Calculated properties

formula  symmetry  system  experimental value  functional  result
simple cubic antimony  -  -  a = 3.16 Å (diffraction); Sb (R-3m): density = 6.7 g/cm³ (cast)  PBE+D3(BJ)  lattice constant a 3.061 Å; density 7.053 g/cm³; mean distance to the nearest neighbour 3.061 Å; shortest distance from Sb to another atom 3.061 Å
Pt2Ni2SiGe3  Pm  +0.5% [001] uniaxial strain  -  DFT-PBEsol  lattice constant a 5.374 Å; lattice constant b 3.557 Å; lattice constant c 6.014 Å; density 10.88 g/cm³; mean distance to the nearest neighbour 2.374 Å; shortest distance from Pt to its first shell of neighbours 2.409 Å
AgNiAsCl  R3m  (0001) in-plane biaxial strain of -1.5%  -  DFT-PBEsol  lattice constant a 3.215 Å; lattice constant c 22.79 Å; density 6.763 g/cm³; mean distance to the nearest neighbour 2.387 Å; shortest distance from Ni to its first shell of neighbours 2.302 Å; longest distance from Ni to its first shell of neighbours 2.479 Å
AgV6O15F  Amm2  -  -  PBE+U  lattice constant a 3.668 Å; lattice constant b 10.14 Å; lattice constant c 14.29 Å